At the HSE06@PBE level, YSiGeNbS8 (space group #119) shows a calculated smallest direct gap of 1.891 eV.

At the PBE level, ZnHfO3 (space group R3c) (remark: doubtful: it includes the strain energy of another functional's geometry) shows an enthalpy of formation of -2.67 eV/atom.

According to revPBE, TiSnSr2O6 (space group #123) has a calculated smallest direct gap of 2.405 eV.

At the r²SCAN level, Heusler LiPd2Ge (space group Fm-3m) shows an average volume per atom of 13.7 Å³ per atom.

According to PBE+D3(BJ), Sb2Sr2MgFe2O8 (space group I4/mmm) (remark: doubtful: the average over energy may be far from the value at the Fermi level itself, and can even change the other way) has a DOS within ~0.4 eV of E_F of 0.292 states/eV per atom and a spin polarisation near the Fermi level of -49.44 %.

According to PBEsol, AlGa3N4 (space group #166) has a calculated smallest direct gap of 1.605 eV. When AlGa3N4 (alloy, P63mc) is measured, the band gap is 3.95 eV (film, 106 nm, 300 K, spectroscopic ellipsometry).

At the rev-vdW-DF2 level, InPO4 (space group P3121) (+3% shear strain between [1-100] and [11-20]) shows a calculated band gap of 3.14 eV. In experiments on unstrained InPO4 (Cmcm), the band gap is 3.8 eV.

According to PBEsol, MgB2CGe (space group #31) has a ρ of 3.468 g/cm^3, an avg. NN distance r_NN of 1.939 Å, a unit-cell parameter a of 2.807 Å, a lattice parameter b of 9.563 Å, a lattice constant c of 4.658 Å and an average Mg-site bond length (9 nearest neighbors) of 2.462 Å.

At the MACE-MPA-0 (machine-learned potential) level, PdRuGe (space group #129) shows an average volume per atom of 15.4 Å³ per atom.

At the PBEsol level, NbVC2 (space group #187) (on the lattice of TaNbC2) shows a frequency of the lowest Γ-point optical mode (negative values denote imaginary frequencies) of 240.3 cm⁻¹.

At the PBE+U level, RuMn2Eu2Ge5 (space group #72) shows an average volume per atom of 19.0 Å³ per atom.

At the r2SCAN+SOC level, a freestanding sheet of GaInSe2 shows a calculated smallest direct gap of 1.959 eV.